Q: What does SOGGA give for RuCo2NiPtAl5 in Amm2, #38?
A: The D(E) averaged from about 0.2 eV below to about 0.2 eV above EF is 0.450 states/eV per atom.

Task: estimate the rVV10 result for β-oxygen (biaxially strained by -1% in the (0001) plane).
Answer: maximum local spin moment 0.646 μB, ΔE vs. the undeformed cell 0.123 meV/atom and average in-plane stress (tensile positive) -0.115 GPa

Q: What does PET-OMAD-S (machine-learned potential) give for GaVSe4 in Pnc2?
A: The GH is 30.08 GPa, the Young's modulus E in the Hill approximation is 79.55 GPa, the Poisson's ratio (Voigt–Reuss–Hill average) is 0.322, the speed of sound (longitudinal, polycrystalline) is 4.367 km/s, the polycrystalline transverse sound velocity is 2.236 km/s and the Debye temperature from elastic constants is 274.4 K.

In experiments on unstrained Hf2InC (P63/mmc), a = 3.304 Å (powder, X-ray diffraction) and the density is 11.57 g/cm³ (theoretical density from lattice parameters).
Q: What does DFT-r2SCAN give for Hf2InC MAX phase in P63/mmc (-3% uniaxial strain along [1-100])?
A: The cell parameter a is 3.241 angstrom, the c-axis lattice parameter is 14.87 angstrom, the mass density is 11.67 g cm⁻³, the average distance from each atom to its closest neighbor is 2.451 angstrom, the minimum first-shell coordination distance d_min of C is 2.225 angstrom and the maximum first-shell C–neighbour separation r_max is 2.263 angstrom.

Task: estimate the PET-MAD-S 1.6 (machine-learned potential) result for Hg3RbNa2BiAs in P3m1.
Answer: cell volume per atom 30.9 Å3/atom

Task: estimate the DFT-PBEsol result for Ru2Co8In5Ga in I4/mmm, #139.
Answer: cell volume per atom 13.6 Å3/atom

Q: What does DFT-HSE06 give for RbTlAg2Te2 in P-3m1, #164 (lattice parameters set to RbKAg2Te2 values)?
A: The average distance from each atom to its closest neighbor is 3.093 angstrom and the mean distance between the thallium site and the 12 closest atoms is 3.627 angstrom.

Q: What does LAK give for ordered Mg0.5Hg0.5Se in C2/m, #12?
A: The calculated Eg is 0.00 eV.

Q: What does DFT-HSE06 give for CdPb3Zn2O6 in Cmm2, #35?
A: The calculated Eg is 1.98 eV.

Q: What does DFT-HSE06 give for LuAlH6 in R-3m, #166 (pressure: 2 GPa)?
A: The calculated smallest valence-to-conduction band gap at the same k-point is 3.853 eV and the harmonic average of the effective mass of holes over crystal directions is 0.435 mₑ.

Q: What does DFT (LDA) give for C22H10Cl4N2 in P-1, #2 (pressure: 6 GPa) (remark: doubtful)?
A: The harmonic average of the effective mass of holes over crystal directions is 1.405 mₑ.

Task: estimate the PET-OMat-S (machine-learned potential) result for BeCdHgSe3 in P3m1.
Answer: cell volume per atom 25.8 Å3/atom

Task: estimate the optPBE-vdW result for Cu2InBSe4 in Aem2 (remark: doubtful: it includes the strain energy of another functional's geometry).
Answer: formation enthalpy -0.21 eV/atom

Task: estimate the DFT-HSE06 result for Ti4O5 in I4/m, #87 (biaxially strained by +2% in the (100) plane).
Answer: calculated Eg 0.00 eV

Q: What does DFT-r2SCAN give for Cs3TaSe4 in I-42m (at 1.5 GPa)?
A: The effective mass of electrons is 0.87 mₑ.

Q: What does mBEEF give for RbAgHgTe2 in I-4m2?
A: The effective mass of electrons is 0.12 mₑ.